Computed values

formula & space group & system & method & remark & volume [Å³ per atom] & measured \\
\hline
ZrHf$_{2}$WS$_{5}$Se$_{3}$ & Pm, #6 & - & r2SCAN+D3(BJ) & - & 22 & - \\
8H-zinc sulfide & P6$_{3}$mc, #186 & biaxial ε$_{∥}$ = -1.5%, (10$\bar{1}$0) plane & Stillinger-Weber (force field) & - & 20 & unstrained ZnS (8-layer polytype, P63mc): volume = 19.71 Å³/atom (diffraction) \\
Cr$_{2}$SbTe & P$\bar{6}$m2, #187 & biaxial ε$_{∥}$ = -2.4%, (0001) plane & AM05 & - & 19 & - \\
PtPdGe & Pm, #6 & biaxial ε$_{∥}$ = +1.6%, (010) plane & PET-OMAD-S (machine-learned potential) & - & 15 & - \\
Al$_{2}$CuRh & P4/mmm, #123 & - & PBEsol & - & 13 & - \\
CdZnS2 & P3m1 & - & r2SCAN & - & 22 & - \\
CsCl-type TiCo & - & - & PW91 & - & 13 & - \\
SnZr$_{3}$O$_{8}$ & I$\bar{4}$2m, #121 & - & PBE & - & 12 & - \\
willemite-II Si3N4 & I-43d & - & PET-OMAD-S+D3(BJ) (machine-learned potential) & - & 9 & Si3N4 (P63/m): volume = 10.39 Å³/atom (150 K, diffraction) \\
Ta3Ge2Si & P-3m1 & - & LDA & - & 17 & - \\
AlNa$_{2}$BC$_{2}$ & P$\bar{6}$m2, #187 & at 2 GPa & LAK & doubtful: the cell isn't fully relaxed & 12 & - \\
Si$_{3}$Ge$_{2}$Sn & Imm2, #44 & biaxial ε$_{∥}$ = +1%, (001) plane & PBE & - & 24 & - \\